Computed values

InB3N4 (space group P3m1, no. 156) by PBE -> ρ 5.232 g/cm^3, mean nearest-neighbour (NN) spacing 1.609 Å, lattice parameter a 2.780 Å, unit-cell parameter c 9.638 Å, mean distance between the boron site and the 4 closest atoms 1.650 Å
NbPtS2Se2 (space group C2/m, no. 12) by r²SCAN+rVV10 -> ρ 6.547 g/cm^3, mean nearest-neighbour (NN) spacing 2.470 Å, lattice parameter a 13.17 Å, lattice constant b 3.562 Å, unit-cell parameter c 6.116 Å, ∠(a, c) of the conventional cell 115.6 degrees
CuGaSSe (space group Pmm2, no. 25) by PBE -> ρ 4.817 g/cm^3, mean nearest-neighbour (NN) spacing 2.353 Å
Ge2Sc2Se5 (space group P-3m1, no. 164) by rev-vdW-DF2 -> ρ 4.950 g/cm^3, mean nearest-neighbour (NN) spacing 2.721 Å, lattice parameter a 3.916 Å, unit-cell parameter c 15.92 Å, mean distance between the scandium site and the 3 closest atoms 2.616 Å
TiSn (space group P-6m2, no. 187) by PBE -> ρ 4.726 g/cm^3, mean nearest-neighbour (NN) spacing 2.777 Å, lattice parameter a 4.810 Å, unit-cell parameter c 2.921 Å, mean distance between the titanium site and the 4 closest atoms 2.813 Å
Cu2ScAlO4 (space group P2/m, no. 10) by PBEsol -> ρ 4.851 g/cm^3, mean nearest-neighbour (NN) spacing 1.871 Å, lattice parameter a 5.287 Å, lattice constant b 3.027 Å, unit-cell parameter c 5.903 Å, ∠(a, c) of the conventional cell 107.6 degrees
NiCu3 (space group Fm-3m) by PBE -> ρ 8.869 g/cm^3, mean nearest-neighbour (NN) spacing 2.475 Å, lattice parameter a 5.716 Å, mean distance between the nickel site and the 8 closest atoms 2.475 Å
GeSiO4 (space group F-43m) by r2SCAN -> ρ 2.431 g/cm^3, mean nearest-neighbour (NN) spacing 1.622 Å, lattice parameter a 7.663 Å, mean distance between the germanium site and the 4 closest atoms 1.714 Å
BaSrTi2O6 (space group Fm-3m, no. 225), biaxial ε∥ = -0.75%, (001) plane by r2SCAN -> ρ 5.638 g/cm^3, mean nearest-neighbour (NN) spacing 2.132 Å, distance from strontium to the closest atom in its first coordination shell 2.777 Å, maximum distance from Sr to its first-shell neighbors 2.795 Å, lattice strain perpendicular to the (001) planes 0.510 %
ordered PbCl0.4Br1.6 (space group P4/n, no. 85) by PBEsol -> ρ 6.584 g/cm^3, mean nearest-neighbour (NN) spacing 3.027 Å, lattice parameter a 11.29 Å, unit-cell parameter c 6.908 Å, mean distance between the lead site and the 8 closest atoms 3.104 Å
beta-Ga2O3 (space group C2/m, no. 12) by PBEsol -> ρ 5.884 g/cm^3, mean nearest-neighbour (NN) spacing 1.868 Å, lattice parameter a 12.28 Å, lattice constant b 3.050 Å, unit-cell parameter c 5.814 Å, ∠(a, c) of the conventional cell 103.7 degrees [experiment: density 5.95 g/cm³ (β), a = 4.982, c = 13.433 Å (298 K, on the paper's own axes)]
HfVN2 (space group Pmmn) by PBE -> ρ 10.47 g/cm^3, mean nearest-neighbour (NN) spacing 2.146 Å, lattice parameter a 2.993 Å, lattice constant b 5.333 Å, unit-cell parameter c 5.115 Å, mean distance between the vanadium site and the 6 closest atoms 2.124 Å
tiemannite (HgSe), biaxial ε∥ = +4.5%, (001) plane by PBEsol -> ρ 7.881 g/cm^3, mean nearest-neighbour (NN) spacing 2.682 Å, distance from selenium to the closest atom in its first coordination shell 2.682 Å, maximum distance from Se to its first-shell neighbors 2.682 Å, lattice strain perpendicular to the (001) planes -7.052 % [experiment: unstrained HgSe (zincblende, F-43m): density 8.24 g/cm³]
2H-GeC, wurtzite starting geometry by r2SCAN -> ρ 5.893 g/cm^3, mean nearest-neighbour (NN) spacing 1.976 Å, lattice parameter a 3.222 Å, unit-cell parameter c 5.305 Å, shortest distance between germanium and a neighbouring atom 1.976 Å
InFeO3 (space group Pm-3m) by PBEsol -> ρ 6.973 g/cm^3, mean nearest-neighbour (NN) spacing 2.022 Å, lattice parameter a 3.734 Å, mean distance between the indium site and the 12 closest atoms 2.640 Å
TiWGe2Si2 (space group C2, no. 5) by PBEsol -> ρ 8.331 g/cm^3, mean nearest-neighbour (NN) spacing 2.542 Å, lattice parameter a 4.750 Å, lattice constant b 8.424 Å, unit-cell parameter c 4.919 Å, ∠(a, c) of the conventional cell 118.7 degrees
GdB6 (space group Pm-3m, no. 221) by PBE -> ρ 5.300 g/cm^3, mean nearest-neighbour (NN) spacing 1.836 Å, lattice parameter a 4.113 Å, mean distance between the gadolinium site and the 24 closest atoms 3.022 Å [experiment: density 5.27 g/cm³ (X-ray density), a = 4.13 Å (CaB6 type (D21))]
wurtzite MgS (space group P63mc) by PBE -> ρ 2.031 g/cm^3, mean nearest-neighbour (NN) spacing 2.463 Å, lattice parameter a 4.050 Å, unit-cell parameter c 6.486 Å, mean distance between the magnesium site and the 4 closest atoms 2.465 Å [experiment: MgS (Fm-3m): density 2.68 g/cm³ (pycnometry)]
ordered AlP0.75As0.25 (space group Amm2, no. 38) by PBEsol -> ρ 2.722 g/cm^3, mean nearest-neighbour (NN) spacing 2.379 Å, lattice parameter a 3.906 Å, lattice constant b 7.808 Å, unit-cell parameter c 11.03 Å, mean distance between the aluminum site and the 4 closest atoms 2.391 Å
InYAl4N6 (space group Cm, no. 8) by PBEsol -> ρ 4.459 g/cm^3, mean nearest-neighbour (NN) spacing 1.942 Å, lattice parameter a 11.76 Å, lattice constant b 3.268 Å, unit-cell parameter c 7.863 Å, ∠(a, c) of the conventional cell 102.9 degrees
NbTa5C6 (space group P-3m1, no. 164) by PBEsol -> ρ 13.49 g/cm^3, mean nearest-neighbour (NN) spacing 2.218 Å, lattice parameter a 3.143 Å, unit-cell parameter c 15.39 Å, mean distance between the niobium site and the 6 closest atoms 2.231 Å
HfTiSi2O8 (space group I-4m2, no. 119) by PBEsol -> ρ 5.538 g/cm^3, mean nearest-neighbour (NN) spacing 1.699 Å, lattice parameter a 6.451 Å, unit-cell parameter c 5.915 Å, mean distance between the titanium site and the 8 closest atoms 2.114 Å
BaMgS2 (space group R-3m, no. 166) by PBE -> ρ 3.747 g/cm^3, mean nearest-neighbour (NN) spacing 2.843 Å, lattice parameter a 4.129 Å, unit-cell parameter c 20.33 Å, mean distance between the barium site and the 6 closest atoms 3.124 Å
tetragonal WSi2 by PBE -> ρ 9.714 g/cm^3, mean nearest-neighbour (NN) spacing 2.613 Å, lattice parameter a 3.229 Å, unit-cell parameter c 7.868 Å, shortest distance between tungsten and a neighbouring atom 2.629 Å [experiment: density 9.87 g/cm³ (tetragonal, theoretical density), a = 3.211 Å]